First-principles data

formula & space group & system & functional & remark & result & experimental value \\
\hline
CdAs2 & I4122 & -0.8% uniaxial strain along [110] & r²SCAN & - & strain energy per atom 0.436 meV/atom; longitudinal stress in uniaxial tension (+) or compression (−) -0.552 GPa & - \\
CdGeP$_2$ chalcopyrite & - & -1.5% uniaxial strain along [001] & HSE & without LO-TO splitting & top zone-centre optical mode 397 cm⁻¹ & - \\
Hf3ZrTi2N6 & P-6m2 & - & rVV10 & - & formation energy from the elements -1.69 eV per atom & - \\
GaIrMo$_4$Nb$_2$ & Pm & - & GGA-PBEsol & - & lowest ω$_{opt}$(Γ) (< 0 if imaginary) 91.05 cm⁻¹ & - \\
YHfB$_4$ & Pmmm & - & GGA-PBEsol & - & near-Fermi-level density of states (DOS, window half-width ≈ 0.2 eV) 0.201 states/eV per atom; G$_H$ 204.3 GPa; Young's modulus (Voigt–Reuss–Hill average) 465.1 GPa; Poisson's ratio (Hill) 0.138; speed of sound (longitudinal, polycrystalline) 7.787 km/s; v$_t$ (polycrystal) 5.045 km/s & - \\
rock-salt CaO & Fm-3m & -0.8% biaxial strain in the (111) plane & r2SCAN+D3(BJ)-ATM & without LO-TO splitting & top zone-centre optical mode 300 cm⁻¹ & unstrained CaO (Fm-3m): highest zone-centre phonon = 295 cm⁻¹ (infrared dielectric response) \\
Rh$_5$Ta$_3$ & Amm2 & - & HSE & doubtful: the average over energy may be far from the value at the Fermi level itself, and can even change the other way & near-Fermi-level density of states (DOS, window half-width ≈ 0.2 eV) 0.552 states/eV per atom & - \\
ZnRhV & P4/nmm & -1% biaxial strain in the (001) plane & PET-OMAD-S (machine-learned potential) & - & lowest ω$_{opt}$(Γ) (< 0 if imaginary) 101.3 cm⁻¹ & - \\
Co3InN & Pm-3m & - & HSE & doubtful & lowest ω$_{opt}$(Γ) (< 0 if imaginary) 172.4 cm⁻¹ & - \\
SiP & P6$_3$mc & - & RPA@r2SCAN & - & energy per atom referenced to the R$\bar{3}$m structure 287.4 meV/atom & - \\
AuRu$_2$Y$_3$ & P4/mmm & - & GGA-PBEsol & doubtful & Drude ħω_p (ab-plane component) 3.863 eV; orientation-averaged ρλ product 14.96 10⁻¹⁶ Ω m²; in-plane ρ$_0$ × λ (⊥ c) 20.38 10⁻¹⁶ Ω m² & - \\
2H-AlAgO$_2$ & - & +3% uniaxial strain along [0001] & MS-PBEl & - & cell volume per atom 11.5 Å³ per atom & unstrained AlAgO2 (P63/mmc): volume = 11.09 Å³/atom (diffraction) \\